At the HSE level, Mg2Zn3SeS4 in I-4m2, No. 119 shows a theoretical minimum direct band gap of 3.53 eV.
At the HSE06+D3 level, NbRuSb in F-43m shows a theoretical minimum direct band gap of 2.30 eV, a D_calc of 9.47 g/cm3 and an energy above the lowest-energy combination of other phases of -180 meV atom⁻¹.
According to HSE, LiZnSb in P4/nmm, No. 129 has a theoretical minimum direct band gap of 0.29 eV.
According to HSE, NaSbS2 in R-3m has a theoretical minimum direct band gap of 1.74 eV. Experiment gives NaSbS2 (alloy, Fm-3m) a smallest direct gap of 2.0 eV (film, optical absorption).
According to HSE, cubic perovskite CsPbBr3 has a theoretical minimum direct band gap of 2.13 eV.
At the HSE level, Li2MgSiS4 in Pmn2_1, No. 31 shows a theoretical minimum direct band gap of 4.49 eV.